Simulation summary

We ran DFT (PBEsol) on ZrTa (space group P4/nmm) and found that its atomic volume is 20 Å³ per atom. We ran r²SCAN+D3(BJ) on BTeF (space group R3m, No. 160) and found that its atomic volume is 20 Å³ per atom. We ran r²SCAN+D3(BJ) on MoP2 (space group C2/m, No. 12) (biaxial ε_∥ = +1.5%, (001) plane) and found that its atomic volume is 15 Å³ per atom. When TiGeO4 (space group Cmmm, No. 65) (pressure: 15 GPa) is calculated with DFT-LDA, the atomic volume is 9 Å³ per atom. We ran MACE-MPA-0 (machine-learned potential) on Mo3Ta4 (space group I4/mmm, No. 139) and found that its atomic volume is 17 Å³ per atom. When fcc Ag (under uniaxial strain of -0.8% in the [111] direction) is calculated with WC, the atomic volume is 17 Å³ per atom. When unstrained Ag (Fm-3m) is measured, the volume is 17.05 Å³/atom (293 K, diffraction). We ran SevenNet-0 (machine-learned potential) on ordered Mg0.5Cd0.5O (space group I-42d, No. 122) and found that its atomic volume is 14 Å³ per atom. We ran optB88-vdW on SrTiO3 (space group R3c) and found that its atomic volume is 12 Å³ per atom. As measured, SrTiO3 (Pm-3m) has a volume of 11.91 Å³/atom (diffraction). We ran HSE06 hybrid DFT on IrLiAs2O6 (space group R3, No. 146) (remark: doubtful: it relaxed to a cell whose proportions differ from the given one's by over 8%) and found that its atomic volume is 13 Å³ per atom. We ran MACE-MPA-0 (machine-learned potential) on InAl4P5 (space group I-4m2) and found that its atomic volume is 22 Å³ per atom. We ran r2SCAN meta-GGA on InAu2Pt (space group P4/mmm, No. 123) and found that its atomic volume is 18 Å³ per atom. We ran PET-OMAD-S (machine-learned potential) on chalcopyrite AlAgS2 and found that its atomic volume is 21 Å³ per atom. Measurements on it find a volume of 20.80 Å³/atom (diffraction).